Computed values

With r2SCAN+D3(BJ), we obtain for beta-quartz GeO2 (P6222) a lowest zone-center optical phonon frequency (negative if imaginary) of -117.5 cm-1, an ε_∞ (isotropic average) of 2.602, a zero-frequency electronic refractive index (directional average) of 1.613 and a birefringence Δn (n_e − n_o) of 0.011. Measurements on GeO2 (P42/mnm) find an electronic permittivity of 4.1 (in the basal plane). Measurements on GeO2 (amorphous) find a refractive index of 1.607 (at 589 nm). Measurements on GeO2 (hexagonal, P3121) find a size of the birefringence of 0.04. Calculations on SnHfSr2O6 (I4/m) (+3% biaxial strain in the (001) plane, other dimensions held) with PET-OMat-S (machine-learned potential) yield a strain energy per atom of 23.77 meV per atom and an avg. in-plane stress (+ = tension) of 8.565 GPa. Calculations on AuAgSn2 (P3m1) with LAK yield a V/N of 25.4 Å^3/atom. Calculations on CdCl2 (P-3m1) with LDA yield a heat of formation of -1.50 eV/atom. In experiments on CdCl2 (R-3m), the formation enthalpy is -92.149 kcal/mol (298 K). Calculations on titanium disulfide (I-42d) (at 1.5 GPa) with PBEsol yield a V/N of 22.4 Å^3/atom. In the lab, TiS2 (C2/m) at ambient pressure shows a volume of 39.12 Å³/atom (diffraction). With PBEsol, we obtain for fcc yttrium (Fm-3m) a V/N of 30.7 Å^3/atom. When Y (P63/mmc) is measured, the volume is 33.01 Å³/atom (diffraction). With MACE-MPA-0 (machine-learned potential), we obtain for tin dioxide (P3221) a V/N of 19.4 Å^3/atom. Measurements on SnO2 (P42/mnm) find a volume of 11.91 Å³/atom (diffraction). Calculations on boron nitride (P63/mmc) (+2% biaxial strain in the (0001) plane) with vdW-DF-cx yield a V/N of 9.2 Å^3/atom. Experimentally, unstrained BN (P63/mmc) has a volume of 9.04 Å³/atom (diffraction). Calculations on ordered In0.5Al0.5P0.5As0.5 (R3m) (-1% biaxial strain in the (0001) plane) with PET-OMAD-S+D3(BJ) (machine-learned potential) (remark: without LO-TO splitting) yield a top zone-centre optical mode of 406 cm-1. Calculations on 2H-WSSe (P63mc) with LDA yield a V/N of 18.3 Å^3/atom. Calculations on silicon with PBEsol yield a computed band gap of 0.50 eV. Measurements on Si (Fd-3m) find a band gap of 1.12 eV (cubic, 298 K). Calculations on NbPtSe4 (P2/m) with PBE+D3(BJ) yield a heat of formation of -0.44 eV/atom.